DFT results

HISS run on FrK2NbO4 [I-42m], (100) surface, 6.5 Å film finished: calculated band gap = 5.00 eV
DFT-r2SCAN run on Na2AgPO4 [I-42m], neutral P vacancy, 32-atom cell, from the pure elements finished: formation energy = 12.91 eV
DFT-PBEsol run on FeRh4AuGa2 [P4/mmm] finished: a = 4.048 Å, c-axis lattice parameter = 6.756 Å
HISS run on MnB₄, slab cut parallel to the (010) plane, around 11 angstroms thick, outermost boron swapped out for gallium (remark: doubtful) finished: WF = 4.28 eV
DFT-HSE06 run on Ta3Si2 [P4/mbm], neutral Ta-on-Si antisite, 30-atom cell, Si-rich (remark: doubtful: it includes the strain energy of another functional's geometry) finished: formation energy = 4.90 eV
optB86b-vdW run on epsilon-GaSe, substitutional B impurity at the Se site (site 1 of 2), on 1 of 16 sublattice sites (remark: doubtful: it includes the strain energy of another functional's geometry) finished: ΔE_sub = 3.87 eV
DFT-HSE06 run on cubic CsTe₂O₆ [Fd-3m, #227], neutral H interstitial, 36 atoms per supercell (remark: doubtful: the cells may differ in a second way, such as a distortion that only some of them made, so their differences needn't come from the stated change) finished: DOS within ~0.4 eV of E_F = 0.062 states/eV per atom
DFT-HSE06 run on orthorhombic MgSc₂SnN₄ [Pmm2, #25] finished: calculated maximum bandgap in the neighbourhood of the Fermi energy = 1.733 eV, calculated E_LUMO − E_HOMO = 1.733 eV
DFT-PBEsol run on (11-20) rhombohedral YNi₂CuGa₄ surface [R-3m, #166], 6.1 Å thick finished: calculated band gap = 0.00 eV
AM05 run on Sc2RuCo [Fm-3m] finished: DOS within ~0.2 eV of E_F = 0.722 states/eV per atom, ⟨v_F⟩ = 4.713 10⁵ m/s
mBEEF run on rhombohedral BaSi₂ [R-3m, #166], substitutional La impurity at the Ba site, on 1 of 8 sublattice sites finished: ΔE_sub = -0.38 eV
LDA+U run on (11-20) trigonal Ta₂VO₆ surface [P-31m, #162], 10.3 Å thick finished: maximum site-projected spin moment = 2.664 μB
DFT-HSE06 run on monoclinic MgCd₄Se₂Te₃ [Cm, #8] finished: a = 14.93 Å, unit cell dimension b = 4.511 Å, c-axis lattice parameter = 11.03 Å, density ρ = 5.221 g/cc, avg. NN distance r_NN = 2.692 Å, β (conventional cell) = 119.7 degrees
mBEEF run on (110) tetragonal CsIF surface [I4/mmm, #139], 9.3 Å thick finished: electron affinity χ = 2.94 eV
DFT-PBEsol run on AlCu, (010) film, about 8 Å thick (on the ordered crystal's own axes), with Sn for the outermost Al finished: DOS within ~0.2 eV of E_F = 0.300 states/eV per atom
DFT-PBEsol run on tetragonal SrCaRu₂Ge₂ [P4mm, #99], neutral Ru interstitial, 24 atoms per supercell finished: DOS within ~0.4 eV of E_F = 0.540 states/eV per atom
DFT-r2SCAN run on SrCu2O3 [Cmmm] finished: a = 3.929 Å, unit cell dimension b = 11.48 Å, c-axis lattice parameter = 3.511 Å [lab value: a = 3.93 Å (290 K, powder X-ray diffraction, on the paper's own axes)]
DFT-r2SCAN run on Hf2TlC [P63/mmc], Sn substituting for Tl, 1 in 8 finished: ΔE_sub = -0.59 eV
rVV10 run on Hf2VS3Se3 [Cm], sheet, 2 layers finished: WF = 5.80 eV
DFT-r2SCAN run on WC-type MoN [P-6m2, #187], substitutional Mg impurity at the Mo site, on 1 of 27 sublattice sites finished: a = 2.862 Å, c-axis lattice parameter = 2.835 Å, average bond length at the dopant site (6 nearest neighbors) = 2.201 Å, ΔV_atom/V_atom = -0.131 %
r²SCAN+rVV10 run on thiospinel Sc₂MnS₄, neutral Mn-on-Sc antisite, relative to the pure elements, supercell of 28 atoms (remark: not the ground state) finished: formation energy = 3.70 eV
DD-r²SCANH run on rhombohedral Sr₂CuO₂Cl [R-3m, #166], substitutional S impurity at the Cl site, on 1 of 4 sublattice sites (remark: doubtful: the run may have ended in a false, metastable or unconverged electronic or spin state) finished: calculated maximum bandgap in the neighbourhood of the Fermi energy = 3.644 eV, calculated E_LUMO − E_HOMO = 0.000 eV, maximum site-projected spin moment = 0.366 μB
DFT-HSE06 run on Rb₂ZrBr₆, slab cut parallel to the (111) plane, ~12 Å thick, indexed on the ordered crystal's axes, outermost Rb replaced by K finished: calculated band gap = 3.94 eV
DFT-HSE06 run on Zr3AlN [Cmcm], W substituting for Zr (15-fold site), 1 in 18 finished: DOS within ~0.4 eV of E_F = 0.375 states/eV per atom